Calculated properties

Task: estimate the vdW-DF-C09 result for HfZr$_2$N [Cmc2$_1$].
Answer: calculated band gap 0.00 eV

Q: What does HSE12 give for ScAgCuGa [F$\bar{4}$3m]?
A: The calculated band gap is 0.00 eV.

Q: What does TPSSh give for La2SeSF2 [P4mm] (1 + 1 superlattice)?
A: The calculated band gap is 1.91 eV.

Task: estimate the DFT (r2SCAN) result for TiSe$_2$ [Fd$\bar{3}$m].
Answer: calculated band gap 0.00 eV
In experiments on TiSe2 (1T, normal state (1x1x1), P-3m1), the band gap is 0.08 eV (300 K, ARPES).

Task: estimate the PBEsol+SOC result for NpAlGa [P6/mmm] ((2+2) SL).
Answer: calculated band gap 0.00 eV

Task: estimate the vdW-DF-C09 result for TaCo3 [I4/mmm].
Answer: calculated band gap 0.00 eV

Task: estimate the HSE12s result for AlB2-type TiB2 [P6/mmm].
Answer: calculated band gap 0.00 eV
In the lab, TiB2 (P6/mmm) shows a band gap of 0 eV (a metal, no gap).

Task: estimate the r2SCAN+rVV10 result for BaSrNi2S6 [P-6m2] (1 + 1 superlattice).
Answer: calculated band gap 0.00 eV

Task: estimate the rSCAN result for AgHgAlGaO$_4$ [P$\bar{6}$m2] ((2+2) SL).
Answer: calculated band gap 0.00 eV

Task: estimate the WC result for Sr$_2$InSi [Amm2].
Answer: calculated band gap 0.00 eV

Task: estimate the hybrid DFT (HSE06) result for Cr$_2$As [Fm$\bar{3}$m] (remark: not the ground state).
Answer: calculated band gap 0.00 eV

Q: What does DFT-PBEsol give for RuPSe [P2$_1$/c]?
A: The calculated band gap is 0.31 eV.

Q: What does mBEEF give for Au4CuIn [Cmmm]?
A: The calculated band gap is 0.00 eV.

Q: What does DFT (r2SCAN) give for ZrRu$_2$SiGe [Pmmn] ((2+2) SL)?
A: The calculated band gap is 0.00 eV.

Task: estimate the HSE12+SOC result for BaAgS$_2$ [Cmcm].
Answer: calculated band gap 0.00 eV

Task: estimate the LAK result for Hf2Cu2SnSiP2 [P-4m2].
Answer: calculated band gap 0.00 eV

Q: What does WC give for TaPtSe3Te [P3m1]?
A: The calculated band gap is 0.00 eV.

Q: What does hybrid DFT (HSE06) give for NaCuMnTeSe [P3m1] ((1+1) SL)?
A: The calculated band gap is 0.80 eV.

Q: What does hybrid DFT (HSE06) give for NaLaNiCuAs$_2$ [P3m1] ((1+1) SL)?
A: The calculated band gap is 0.00 eV.

Task: estimate the hybrid DFT (HSE06) result for ZrTaC2 [R-3m] (1 + 1 superlattice).
Answer: calculated band gap 0.00 eV

Task: estimate the hybrid DFT (HSE06) result for A15 V$_3$Pt [Pm$\bar{3}$n].
Answer: calculated band gap 0.00 eV
As measured, it has a band gap of 0 eV (A15, a metal, no gap).

Q: What does hybrid DFT (HSE06) give for anatase-type ZrO$_2$?
A: The calculated band gap is 5.59 eV.
As measured, ZrO2 (P21/c) has a band gap of 5.5 eV.

Task: estimate the hybrid DFT (HSE06) result for Y$_3$Sc$_3$Zn$_2$N$_2$ [R$\bar{3}$m] ((1+1) SL).
Answer: calculated band gap 0.00 eV

Q: What does r2SCAN+D3(BJ) give for Hf2Sn2S2Se5Te [P3m1] (2 + 2 superlattice)?
A: The calculated band gap is 0.00 eV.

Task: estimate the hybrid DFT (HSE06) result for Cs$_2$BiSbS$_4$ [R3m] ((2+2) SL).
Answer: calculated band gap 1.11 eV

Task: estimate the hybrid DFT (HSE06) result for ordered Mg$_{0.5}$Zn$_{0.5}$O [P3m1] ((3+3) SL).
Answer: calculated band gap 3.17 eV
In experiments on Mg0.5Zn0.5O (alloy), the band gap is 4.5 eV (film).

Task: estimate the hybrid DFT (HSE06) result for MgHfZr [P2$_1$/m] ((2+2) SL).
Answer: calculated band gap 0.00 eV

Task: estimate the r2SCAN+SOC result for HgZn$_2$SeTe$_2$ [C222].
Answer: calculated band gap 0.00 eV

Q: What does vdW-DF-C09 give for HfZrTiN [Cm] ((1+1) SL)?
A: The calculated band gap is 0.00 eV.

Task: estimate the DD-r2SCANH result for Cs2AuCuSe2 [C2/m].
Answer: calculated band gap 3.35 eV

Q: What does N12-SX give for MgAlB4 [P6/mmm] (1 + 1 superlattice)?
A: The calculated band gap is 0.00 eV.
Experiment gives MgAlB4 (phase not stated) a band gap of 0 eV (a metal, no gap).

Q: What does hybrid DFT (HSE06) give for Pb$_2$CdSnSe$_4$ [P2/m]?
A: The calculated band gap is 0.00 eV.